{"compound": "tetragonal Sr4Sb2O", "space_group": "I4mm", "method": "SCAN+rVV10", "electron effective mass m* [m0]": 0.24}
{"compound": "rhombohedral CuNbO3", "space_group": "R-3", "method": "HSE", "remark": "doubtful", "electron effective mass m* [m0]": 2.16}
{"compound": "orthorhombic CsRbAs3", "space_group": "Fmmm", "method": "HSE", "remark": "doubtful", "electron effective mass m* [m0]": 1.21}
{"compound": "rhombohedral Bi2PoSe2", "space_group": "R3m", "method": "TASK", "electron effective mass m* [m0]": 0.16}
{"compound": "Lu2ZrO5", "space_group": "Cmcm", "method": "GGA-PBEsol", "electron effective mass m* [m0]": 0.48}
{"compound": "tetragonal MgAg2GeSe4", "space_group": "I-4", "method": "optB86b-vdW", "electron effective mass m* [m0]": 0.08}
{"compound": "orthorhombic ordered W0.5Mo0.5Te2", "space_group": "Cmm2", "system": "sheet, 2 ML", "method": "rVV10", "remark": "doubtful", "electron effective mass m* [m0]": 0.46}
{"compound": "rhombohedral SrTiO3", "space_group": "R3m", "method": "GGA-PBEsol", "electron effective mass m* [m0]": 0.61, "lab value": "SrTiO3 (Pm-3m): electron mass 1.5 mₑ (a cyclotron mass, at a low temperature, by quantum oscillations, on electron-doped single crystals)"}
{"compound": "triclinic Lu5Sc3C6", "space_group": "P1", "method": "HSE", "remark": "doubtful", "electron effective mass m* [m0]": 0.26}
{"compound": "Ba3Bi2S8", "space_group": "P-3m1", "method": "MS1", "electron effective mass m* [m0]": 0.30}
{"compound": "Na2Li2MgZnTe4", "space_group": "Cm", "method": "mBJ", "electron effective mass m* [m0]": 0.26}
{"compound": "ilmenite-type NaMnCl3", "method": "GGA-PBEsol", "remark": "doubtful", "electron effective mass m* [m0]": 4.71}